With PBE, we obtain for ilmenite magnesium titanate (remark: without LO-TO splitting) a highest zone-center phonon frequency of 689 cm-1. In experiments on it, the highest zone-centre phonon is 714 cm⁻¹ (powder, 293 K, Raman spectroscopy).
Calculations on cubic boron phosphide (on the r2SCAN structure) with HSE06 yield a computed band gap of 2.0 eV. When BP (F-43m) is measured, the band gap is 2.1 eV.
Calculations on Cs2In2(Te4O10)(TeO3)2 (space group P-1) with B3LYP yield a lattice constant a of 5.904 Å, a lattice constant b of 8.093 Å, a lattice constant c of 11.512 Å, a cell angle α of 79.32 degrees, a cell angle β of 89.65 degrees and a cell angle γ of 71.99 degrees.
With vdW-DF3-opt2, we obtain for FeBaSi4O10 (space group P4/ncc) a lattice constant a of 7.544 Å and a lattice constant c of 16.193 Å. In experiments on it, a = 7.495, c = 16.05 Å (gillespite, X-ray diffraction).
With PBE, we obtain for delta-Y2S3 (space group P21/m) a lattice constant a of 10.209 Å, a lattice constant b of 4.038 Å, a lattice constant c of 17.663 Å and a cell angle β of 98.61 degrees.
With RPBE, we obtain for europium(III) tungstate (Eu2W3O12) (space group C2/c) a formation energy of -2.3 eV/atom.
With LAK, we obtain for 3R-zirconium dichloride (space group R3m) a lattice constant a of 3.445 Å and a lattice constant c of 19.692 Å. Experimentally, ZrCl2 (R3m) has a = 3.382, c = 19.378 Å (3-layer polytype, single crystal, single-crystal X-ray diffraction).
Calculations on Y-124 (Ba2YCu4O8) (space group Cmmm) with B3LYP yield a volume of 14 Å³/atom. Experimentally, it has a volume of 13.42 Å³/atom (11 K, diffraction).
With vdW-DF-cx, we obtain for NaCl-type neodymium nitride a formation energy of -1.5 eV/atom. Experimentally, it has a formation enthalpy of -327 kJ/mol (rock salt).
With HSE06, we obtain for Co3S4 (space group Fd-3m) a computed least direct gap of 2.28 eV.
Calculations on xenotime holmium phosphate with HSE06+D3 (remark: the highest of several in any direction) yield a LO phonon at Γ of 1223 cm⁻¹.
With vdW-DF2, we obtain for bcc iron an isotropic shear modulus of 63.2 GPa, an isotropic Young's modulus of 168 GPa, an isotropic Poisson's ratio of 0.327, an elastic constant C11 of 230 GPa, an elastic constant C12 of 127 GPa and an elastic constant C13 of 127 GPa. When it is measured, the shear modulus is 80 GPa (α, 298 K), the Young's modulus is 197 GPa (refined iron), the Poisson's ratio is 0.29 (Armco iron), the C11 is 226 GPa (α, 298 K) and the C12 is 140 GPa (α, 298 K).
Calculations on Ba9SrTi10O30 (space group P4) with PBEsol yield a lattice constant a of 8.830 Å and a lattice constant c of 8.060 Å.
With RPBE, we obtain for Ta4Ba5O15 (space group P-3m1) a formation energy of -2.8 eV/atom.
Calculations on V4KO10 (space group Cmcm) with r2SCAN+rVV10 (remark: the same as without the splitting, since it is a metal in r²SCAN+rVV10) yield a highest phonon at Γ with LO-TO splitting of 1081 cm⁻¹.
Calculations on thortveitite-type Mn2P2O7 (space group C2/m) with PBE0 yield a spin moment of Mn of 4.27 μB.